{"formula": "Ba2BiTaO6", "sg": "R-3", "xc": "DFT-PBEsol", "remark": "doubtful: two programs disagree under PBEsol", "ε_s": 92.7}
{"formula": "P2Ru2Sr", "sg": "I4/mmm", "xc": "DFT-r2SCAN", "electronic DOS in a window of about ±0.2 eV centered on the Fermi energy [states/eV per atom]": 0.319, "Drude ħω_p (rms average over x, y and z) [eV]": 3.791, "intraband plasma energy for polarisation parallel to the basal plane [eV]": 3.978, "c-axis Drude plasma frequency [eV]": 3.387, "direction-averaged ρλ [10⁻¹⁶ Ω m²]": 20.61, "bulk resistivity × MFP, basal plane [10⁻¹⁶ Ω m²]": 19.18}
{"formula": "Au2InPd", "sg": "Fm-3m", "xc": "PET-OMAD-S (machine-learned potential)", "lowest optical-branch frequency at the BZ center (negative for an imaginary mode) [cm-1]": 92.14}
{"formula": "Ba2H2I2OS", "sg": "Cm", "xc": "vdW-DF2", "conduction-band effective mass [m0]": 0.96}
{"formula": "CaS2Sn", "sg": "P4/mmm", "xc": "WC", "enthalpy of formation [eV/atom]": -1.35}
{"formula": "B2PSb", "sg": "P-4m2", "xc": "MACE-MPA-0 (machine-learned potential)", "cell volume per atom [Å3/atom]": 14.9}
{"formula": "AgCl6IrK2", "sg": "P-3m1", "case": "+1% axial strain along [1-100] at fixed cross-section", "xc": "Hartree-Fock", "remark": "without LO-TO splitting", "highest Γ-point phonon frequency [cm-1]": 315}
{"formula": "Au2InPt", "sg": "I4/mmm", "xc": "DFT-HSE06", "calculated E_g [eV]": 0.00}
{"formula": "Ga2Te5", "sg": "I4/m", "xc": "DFT-r2SCAN", "cell length a [Å]": 8.148, "lattice parameter c [Å]": 6.919, "ρ [g/cm^3]": 5.620, "mean NN distance [Å]": 2.707, "minimum first-shell coordination distance d_min of Ga [Å]": 2.651, "longest Ga bond length in the first coordination shell [Å]": 2.651, "experiment": "a = 7.913, c = 6.848 Å (X-ray diffraction), density = 5.85 g/cm³ (tetragonal)"}
{"formula": "CaGaO6SbSr", "sg": "I-4", "xc": "DSH+SOC", "calculated E_g [eV]": 5.08}
{"formula": "Zr6WPt", "sg": "I4/mmm", "case": "-1.6% uniaxial strain along [110]", "xc": "DFT-r2SCAN", "calculated E_g [eV]": 0.00}
{"formula": "ZrTe", "sg": "P4/nmm", "case": "+2.4% biaxial strain in the (001) plane, other dimensions held", "xc": "r2SCAN+D3(BJ)", "mean NN distance [Å]": 2.977, "minimum first-shell coordination distance d_min of Zr [Å]": 2.977, "longest Zr bond length in the first coordination shell [Å]": 3.294}